Computed values

GFN1-xTB (tight binding) run on SnGeSi4N8 (Pm), -1.2% [100] uniaxial strain finished: calculated minimum direct band gap = 1.988 eV
HSE06@PBE run on LaYLu2O6 (P-3m1) finished: calculated minimum direct band gap = 4.926 eV
PBE0 run on InS (P6_3/mmc) finished: calculated minimum direct band gap = 2.213 eV [expt.: InS (β, orthorhombic): smallest direct gap = 2.58 eV]
HSE06@PBE run on CdZnS2 (R3m) finished: calculated minimum direct band gap = 2.235 eV
HSE03 run on α-Ga2O3 (R-3c) finished: calculated minimum direct band gap = 4.049 eV [expt.: smallest direct gap = 5.3 eV (α (corundum))]
PBEsol run on Ba2AlTaO6 (P4/mmm), P = 12 GPa finished: calculated minimum direct band gap = 1.131 eV
PBE+SOC run on rock-salt MgO finished: calculated minimum direct band gap = 4.482 eV [expt.: band gap = 7.67 eV (rocksalt, direct)]
HSE06@PBE run on SnSi2Ge3 (C222), (001) biaxial strain, ε = +1% finished: calculated minimum direct band gap = 0.857 eV
GW (G₀W₀@PBE) run on hexagonal CsMgCl3, (0001) biaxial strain, ε = -3.6% finished: calculated minimum direct band gap = 7.872 eV [expt.: unstrained CsMgCl3 (P63/mmc): band gap = 8.5 eV]
HSE06@PBE run on wurtzite ZnO (P63mc), +1.5% biaxial strain in the (0001) plane, other dimensions held finished: calculated minimum direct band gap = 2.522 eV [expt.: unstrained ZnO (wurtzite, P63mc): band gap = 3.37 eV (bulk)]
AM05 run on NaLiLu2O4 (I-4m2) finished: calculated minimum direct band gap = 3.988 eV
HSE06 run on ScAlGa6O12 (P1), (001) biaxial strain, ε = +1.5% finished: calculated minimum direct band gap = 4.181 eV
r²SCAN run on CdS (P63/mmc) finished: calculated minimum direct band gap = 1.216 eV [expt.: CdS (P63mc): band gap = 2.42 eV]
r²SCAN run on ZnS (P6_3/mmc) finished: calculated minimum direct band gap = 2.384 eV [expt.: ZnS (zincblende, F-43m): band gap = 3.66 eV (300 K, direct)]
PBE run on TlBiSeTe (R3m), (0001) biaxial strain, ε = -1% finished: calculated minimum direct band gap = 0.219 eV
HSE06@PBE run on ordered W0.25Mo0.75O3 (Pm), +1.5% [100] uniaxial strain finished: calculated minimum direct band gap = 4.228 eV
PBE run on HfSiC2 (R3m), on the lattice of TiSiC2 finished: calculated minimum direct band gap = 1.204 eV
r²SCAN run on Ga3AlN4 (P3m1) finished: calculated minimum direct band gap = 2.794 eV [expt.: Ga3AlN4 (alloy, P63mc): band gap = 3.95 eV (film, 106 nm, 300 K, spectroscopic ellipsometry)]
PW91 run on MoW3S2Se6, 2D sheet, biaxially strained in plane by -1.5% finished: calculated minimum direct band gap = 1.583 eV
r2SCAN0 run on BaTiO3 (Pm-3m), on the lattice of PbTiO3 finished: calculated minimum direct band gap = 4.355 eV [expt.: unstrained BaTiO3 (Pm-3m): band gap = 3.41 eV (thermal gap from high-temperature equilibrium conductivity (above 600 C), conductivity minimum vs PO2)]
GW (G₀W₀@LDA) run on portlandite (CaH2O2), (0001) biaxial strain, ε = -0.75% finished: calculated minimum direct band gap = 7.023 eV
HSE06@PBE run on Ga2Te3 (Cc) finished: calculated minimum direct band gap = 1.174 eV
HSE06@PBE run on CdZnCl4 (C2/m), +2.4% biaxial strain in the (100) plane finished: calculated minimum direct band gap = 4.845 eV
PBE0@PBE run on chalcopyrite NaPN2 (I-42d), (001) biaxial strain, ε = -0.8% finished: calculated minimum direct band gap = 7.043 eV